DFT results

| crystal | space group | functional | formation energy [eV per atom] | experiment |
|---|---|---|---|---|
| pyrochlore Eu<sub>2</sub>Ti<sub>2</sub>O<sub>7</sub> | - | r²SCAN | -3.34 | formation enthalpy = -3647 kJ/mol (powder, 298.15 K, oxide melt solution calorimetry) |
| LaInO | P4/nmm, #129 | r²SCAN+rVV10 | -2.25 | - |
| P<sub>4</sub>O<sub>3</sub>S<sub>6</sub> | P2<sub>1</sub>/m, #11 | r²SCAN+rVV10 | -0.83 | - |
| CoNiSi<sub>4</sub> | P4/mmm, #123 | GGA-PBEsol | -0.56 | - |
| SnIrO<sub>4</sub> | Cmmm, #65 | r²SCAN | -1.31 | - |
| KBiGeTe3 | P3m1 | r²SCAN | -0.47 | - |
| RuTeSe | P2<sub>1</sub>3, #198 | r²SCAN+rVV10 | -0.46 | - |
| Pd<sub>2</sub>Pt | P-3m1, #164 | r²SCAN | -0.02 | - |